Computed values

K2Br3 (R-3c) / DFT (PBEsol) / DOS near EF (about ±0.2 eV): 1.058 states/eV per atom
Pt4S3Se4Te (Pm) / rev-vdW-DF2 / shortest bond length from Te to its first coordination sphere: 2.594 angstrom / largest Te–ligand distance in the first coordination shell: 3.294 angstrom
Si2Ge2SSe7 (Cm) / rev-vdW-DF2 / V/N: 22.0 Å3/atom
β′-NbRu, uniaxial [110] strain of -0.5% / DFT (PBE) / V/N: 16.1 Å3/atom; vs lab value: unstrained NbRu (P4/mmm): volume 15.88 Å³/atom (diffraction)
Li2Mn9O19 (lithium manganese oxide) (C2/m) / PBE+U / largest local spin magnetic moment μ_spin: 3.430 μ_B
WSSe, sheet, +3% in-plane uniaxial strain perpendicular to the shortest lattice vector, other dimensions fixed / Stillinger-Weber (force field) / lowest optical phonon frequency at Γ (imaginary shown as negative): 124.6 cm-1
Bi5SbSeTe8, sheet / DFT (PBEsol) / calculated minimum direct energy gap: 1.070 eV
HgSnGeO (R3m) / r2SCAN meta-GGA / V/N: 23.9 Å3/atom
K2Na2OI2 (I4/mmm), (001) in-plane biaxial strain of +3.6% / DFT (PBEsol) / calculated minimum direct energy gap: 1.442 eV
CuAsBr2I2 (P2/m), at 1.5 GPa / DFT-LDA / V/N: 25.2 Å3/atom
Na3LiCl4 (P-43m) / MS2 / me*: 0.50 m_0
ZnAl (Cmmm) / DFT (PBEsol) / E_f: 0.09 eV/atom
intermetallic PtIrAgCu (P3m1) / DFT (PBE) (remark: doubtful) / total magnetic moment per atom: 0.11 μ_B/atom
infinite-layer SrCuO2 (P4/mmm) / DFT (PBEsol) / DOS near EF (about ±0.2 eV): 0.179 states/eV per atom / average electron speed at the Fermi level: 6.728 10⁵ m/s / Voigt–Reuss–Hill shear modulus: 69.99 GPa / E_VRH: 176.4 GPa / elastic stiffness constant C11: 264.0 GPa / elastic stiffness constant C12: 131.5 GPa
LiOsO3 (lithium osmate) (R-3c), (0001) in-plane biaxial strain of -1.5% / r2SCAN meta-GGA / DOS near EF (about ±0.2 eV): 0.547 states/eV per atom / strain-induced change in total energy: 4.390 meV atom⁻¹ / average in-plane normal stress (+ tensile, − compressive): -4.738 GPa
NaLiC2 (sodium lithium carbide) (C2/c) / MACE-MPA-0 (machine-learned potential) / V/N: 14.6 Å3/atom
SnPbTi2O6 (P4mm) / DFT (PBE) / directionally averaged hole effective mass (harmonic mean): 0.582 m_0 / Voigt–Reuss–Hill shear modulus: 35.91 GPa / E_VRH: 90.27 GPa / elastic stiffness constant C11: 209.0 GPa / elastic stiffness constant C12: 33.98 GPa
InBP2 (P-4m2) / MACE-MPA-0 (machine-learned potential) / E_f: 0.04 eV/atom
wurtzite GaAs (P63mc) / DFT (PBEsol) / Voigt–Reuss–Hill shear modulus: 40.99 GPa / E_VRH: 103.1 GPa / relative energy vs. the sphalerite-type polymorph: 11.62 meV atom⁻¹; vs lab value: GaAs (F-43m): Young's modulus 119 GPa (single crystal); GaAs (phase not stated): shear modulus 46.6 GPa (isotropic average)
WVS4 (tungsten vanadium sulfide) (P-6m2), uniaxial [1-100] strain of +1% / DFT-LDA / total magnetic moment per atom: 0.00 μ_B/atom
intermetallic AuNiSn2 (P3m1) / SevenNet-l3i5 (machine-learned potential) / V/N: 20.3 Å3/atom
InGaSe2 (indium gallium selenide) (I222), (001) in-plane biaxial strain of +2.4% / PET-OMAD-S (machine-learned potential) / strain-induced change in total energy: 5.662 meV atom⁻¹ / average in-plane normal stress (+ tensile, − compressive): 1.488 GPa
Mg7SeTe6 (R-3m), +2.4% (0001) biaxial strain, out-of-plane dimension fixed / DFT (PBE) / mean nearest-neighbour (NN) spacing: 2.994 angstrom / shortest bond length from Se to its first coordination sphere: 2.905 angstrom / largest Se–ligand distance in the first coordination shell: 2.905 angstrom
WMoO6 (tungsten molybdenum oxide) (Pmm2), (001) in-plane biaxial strain of -1.2% / HSE06@PBE / calculated electronic band gap: 1.84 eV
thiospinel CuTi2S4 (Fd-3m) / r2SCAN meta-GGA / V/N: 17.7 Å3/atom; vs lab value: volume 17.89 Å³/atom (293 K, diffraction)
Y2Sc2GaN5 (R3m) / DFT (PBEsol) / lattice parameter a: 3.262 angstrom / c lattice constant: 39.22 angstrom / crystallographic density Dx: 5.615 g/cm3 / mean nearest-neighbour (NN) spacing: 2.267 angstrom / shortest bond length from N to its first coordination sphere: 2.201 angstrom / largest N–ligand distance in the first coordination shell: 2.377 angstrom
Mo2SSe2Te (P3m1), (0001) in-plane biaxial strain of +1.5% / PBE+D3(BJ) / strain-induced change in total energy: 5.661 meV atom⁻¹ / average in-plane normal stress (+ tensile, − compressive): 3.073 GPa
TiMoSe2Te2 (P-6m2), +1.6% (0001) biaxial strain, out-of-plane dimension fixed / vdW-DF / calculated electronic band gap: 0.00 eV
α-titanium (P63/mmc), (0001) in-plane biaxial strain of -0.8% / EAM (force field) (remark: without LO-TO splitting) / top zone-centre optical mode: 289 cm-1
NaFeTaO4 (sodium iron tantalum oxide) (P4322) / PBE+U / largest local spin magnetic moment μ_spin: 3.730 μ_B
Li3BiO4 (lithium bismuth oxide) (Pmn21) / r2SCAN meta-GGA / me*: 0.58 m_0
HfZr2WC4 (hafnium zirconium tungsten carbide) (Cm), uniaxial [001] strain of +1%, laterally clamped / DFT (PBE) / DOS near EF (about ±0.2 eV): 0.296 states/eV per atom